DFT results

ClEuH [P4/nmm, No. 129], ε_[110] = -1%, uniaxial / PBEsol+U / maximum site-projected spin moment 6.773 Bohr magnetons
Ir5CoAl4 [P4/mmm], -0.5% biaxial strain in the (001) plane / DFT-PBEsol / (001) out-of-plane strain 0.651 %
C24H56BiI9N4 [P-1], +1.5% uniaxial strain along [010] / hybrid DFT (HSE06) / calculated energy gap 2.90 eV [experimental value: unstrained C24H56BiI9N4 (P-1): optical gap 1.58 eV (absorption onset)]
B11 AuTi, ε_[001] = -1.6%, uniaxial / r2SCAN-L / density of states N(E) averaged over approximately EF ± 0.2 eV 0.530 states/eV per atom / avg. Fermi velocity vF 3.927 10⁵ m/s / strain energy per atom 1.385 meV/atom / uniaxial normal stress (compression negative) -1.621 GPa
Br2I2Sn [C2/c, No. 15] / r2SCAN+D3(BJ) / shortest Sn–neighbor distance in the first coordination shell 2.475 Å / longest center-to-vertex distance in the Sn coordination polyhedron 2.669 Å
Ca4Pd3PtZn2 [C2, No. 5] / SG4 / cell volume per atom 20.8 Å^3/atom
ordered Al0.5Ga0.5N [P3m1, No. 156], P3m1 configuration, 38% heteroatomic pairs / r2SCAN0 / calculated energy gap 5.17 eV
C [Cmcm] / LCBOP (force field) / total energy with respect to the C2/m structure 144.5 meV/atom
NaSe2Ti [C2/c, No. 15] / PET-OMat-S (machine-learned potential) / incompressibility 15 GPa
Ga2InN5Sc2 [I4mm, No. 107] / DFT (r2SCAN) / calculated energy gap 0.75 eV
Ti3Co5Al2 [P4/mmm], +2.4% biaxial strain in the (001) plane / DFT (r2SCAN) / density of states N(E) averaged over approximately EF ± 0.2 eV 0.391 states/eV per atom / spin polarization P close to the Fermi level 85.70 % / maximum site-projected spin moment 1.274 Bohr magnetons
Hf3TeSeS4, sheet / rSCAN / orientationally averaged effective hole mass (harmonic average) 0.263 m₀